DFT-HSE06 gives a silver-on-tungsten substitution in WSrO4 [C2/c] (1/4 substitution) a computed maximum gap around the Fermi energy of 2.420 eV, a computed energy gap between occupied and unoccupied states of 2.420 eV, a net spin magnetic moment per cell of 3 Bohr magnetons and a maximum atom-resolved spin moment of 0.898 Bohr magnetons.
DFT-r2SCAN predicts that BeBaPH [P3m1] has a unit-cell parameter a of 4.022 Å and a c of 4.971 Å.
DFT-HSE06 gives a neutral yttrium vacancy (7-fold site) in GaIr4Y4 [C2/m] (simulation box of 27 atoms) a density of states within about 0.4 eV of the Fermi energy of 0.382 states/eV per atom.
PBEsol+D3(BJ) predicts that Rh3Pu [R-3m] (remark: doubtful: a missing or small moment may come from starting with too little spin, or none) has a volume of 14.7 A^3/atom. As measured, Rh3Pu (Pm-3m) has a volume of 16.51 Å³/atom (diffraction).
BLYP predicts that the (11-20) surface of HfZrTi2N4 [R-3m] (6.2 Å film) (remark: doubtful: it includes the strain energy of another functional's geometry) has a γ_surf of 2.32 J m⁻².
DFT-HSE06 gives a (100)-oriented slab of CoRh2Se6 (slab thickness of about 9 Å, indexed in the ordered cell, Se atoms nearest the surface replaced with S) (remark: doubtful: the average over energy may be far from the value at the Fermi level itself, and can even change the other way) a density of states within about 0.2 eV of the Fermi energy of 0.542 states/eV per atom.
DFT-HSE06 predicts that a hafnium-on-tungsten substitution (site 2 of 3) in W7Ti [P-4m2] (1/28 substitution) has a density of states within about 0.4 eV of the Fermi energy of 0.554 states/eV per atom.
PET-OMat-S (machine-learned potential) predicts that ordered CsCaAs0.25P0.25Sb0.5 [I4mm] has a ΔE_f of -0.82 eV/atom.
BLYP predicts that CdHg3Te4 [I-42m] has a computed energy gap between occupied and unoccupied states of 0.000 eV.
DFT-r2SCAN predicts that a (010)-oriented Co2RhSc3Ge3 surface [Amm2] (11.0-Å-thick slab) has a density of states within about 0.2 eV of the Fermi energy of 0.758 states/eV per atom.
DFT-r2SCAN gives Al substituting for Pt in PtTe [R-3m] (1 in 14) a density of states within about 0.4 eV of the Fermi energy of 0.459 states/eV per atom.
r²SCAN+SOC predicts that a 2D sheet of CdCl2-type CoCl2 [R-3m] (1-layer-thick film) has a magnetization M of 1.00 Bohr magnetons per atom.
r²SCAN+SOC predicts that a (110)-oriented chalcopyrite SnZnN2 surface (8.4-Å-thick slab) has an electron affinity (EA) of 4.91 eV.
DFT-PBEsol predicts that a tungsten-on-silver substitution in orthorhombic AgCNS (1/8 substitution) has a ⟨d_NN⟩ at the dopant site of 1.908 Å and a volume change per atom of 0.128 %.
DFT-PBEsol predicts that a (001)-oriented TaTiB3 surface [Cmcm] (10.7-Å-thick slab) has a density of states within about 0.2 eV of the Fermi energy of 0.296 states/eV per atom.
DFT-r2SCAN predicts that MoW4Ta2 [Cm] has a minimum interatomic distance of 2.747 Å.